crystal & space group & method & cell volume per atom [Å³ per atom] & experiment \\
\hline
CeRuSi & No. 129 & MACE-MPA-0 (machine-learned potential) & 20.0 & volume 20.24 Å³/atom (diffraction) \\